Computed values

Within GLLB-SC, C6H14S5 [C2] (under 3 GPa pressure) is found to have a hole conductivity effective mass (directional harmonic mean) of 1.590 m0.
Within r²SCAN, ordered Ba0.25Ca0.75S [P4/mmm] is found to have a bulk modulus of 54 GPa.
Within HSE06+D3, Zn3SiO2F6 [P-3m1] is found to have an atomic volume of 12.5 Å^3/atom.
V5Pd7 [C2/m] was studied in GGA-PBEsol, where its DOS within ~0.4 eV of EF equals 0.990 states/eV per atom.
Within r²SCAN, Au3Ag4Co2In3 [P3m1] is found to have an atomic volume of 17.8 Å^3/atom.
CsTaBr3 [P63/mmc] was studied in GGA-PBEsol, where its lowest Γ-point phonon frequency excluding acoustic modes (imaginary reported as negative) equals -205.1 cm-1.
LaPt2Zn3 [P6/mmm] was studied in rMS-RPBEl (remark: doubtful), where its DOS within ~0.2 eV of EF equals 0.411 states/eV per atom.
Ga5Al3Se7S [P3m1] was studied in r²SCAN+D3(BJ) (remark: doubtful), where its electron band mass equals 0.28 m0.
Within r²SCAN, In2VF6 [C2/m] (spins alternating (010) planes) is found to have a highest spin moment of any atom of 1.096 μB.
Within r²SCAN, La2Ni4PdSi3 [P-4m2] is found to have a calculated VBM–CBM gap of 0.00 eV.
Within r²SCAN-L, orthorhombic perovskite potassium metaniobate (applied [001]–[100] shear of +3%) (remark: doubtful: the cells may differ in a second way, such as a distortion that only some of them made, so their differences needn't come from the stated change) is found to have an electron band mass of 0.59 m0.
B6NP4As [P3m1] was studied in PET-MAD-S 1.6 (machine-learned potential) (remark: without LO-TO splitting), where its highest optical phonon frequency at Γ equals 964 cm-1.
Sc4FePd [P4/mmm] (on the lattice of Sc4FeCo) was studied in r²SCAN, where its DOS within ~0.2 eV of EF equals 0.680 states/eV per atom.
C17H15NO4 [P1] was studied in r²SCAN+D3(BJ), where its electron band mass equals 4.52 m0.
GeInSbTe4 [Cm] (at the lattice parameters of GeBiSbTe4) was studied in rev-vdW-DF2, where its DOS within ~0.4 eV of EF equals 0.287 states/eV per atom.
BaCoNi3O8 [R-3m] was studied in GGA-PBEsol, where its c13 equals 41.52 GPa, its c33 equals 125.9 GPa, its c44 equals 17.14 GPa, its highest spin moment of any atom equals 0.233 μB, its Poisson's ratio νH in the Hill approximation equals 0.334 and its polycrystalline longitudinal sound velocity equals 5.420 km/s.
Ba3PbS4 [P4/mmm] was studied in BEEF-vdW, where its electron band mass equals 0.27 m0.
Sr2CoGe [R3m] was studied in PBEsol+SOC, where its calculated VBM–CBM gap equals 0.00 eV.
HfMo5 [Cmmm] (at the lattice parameters of VMo5) was studied in r²SCAN+rVV10, where its DOS within ~0.2 eV of EF equals 0.417 states/eV per atom.
Within SevenNet-l3i5 (machine-learned potential), lead(II) zirconate [Amm2] is found to have an atomic volume of 15.2 Å^3/atom. Experiment gives it a volume of 14.36 Å³/atom (diffraction).
vacancy-ordered double perovskite cesium chlorostannate [Fm-3m] was studied in r²SCAN, where its electron band mass equals 0.61 m0.
Within optB86b-vdW, ordered Mo0.25W0.75S1.75Te0.25 [P3m1] is found to have a formation energy from the elements of -0.85 eV atom⁻¹.
Within EAM (force field), Fe6PtNi [I4/mmm] is found to have an atomic volume of 11.7 Å^3/atom.
FeCo7 [Fm-3m] ((001) in-plane biaxial strain of +1%) was studied in GGA-PBEsol, where its strain energy Es equals 1.741 meV per atom and its mean biaxial stress (tension positive) equals 2.638 GPa.